DFT results

Within HSE06, Cd2HgZnTe4 in Pmm2 is found to have a computed band gap of 1.13 eV. Ga₃Ge₂Sc₃Zn in P6̄2m, #189 was studied in LDA, where its density of states within about 0.2 eV of the Fermi level equals 0.459 states/eV per atom. Within r2SCAN, orthorhombic tin(II) sulfide in Pnma, #62 is found to have a computed smallest direct gap of 1.468 eV. Experiment gives it a smallest direct gap of 1.3 eV (alpha-SnS, orthorhombic Pnma, single crystal, 300 K, spectroscopic ellipsometry). GeMn₂Pd in P4/mmm, #123 was studied in PBEsol, where its formation energy equals -0.12 eV/atom.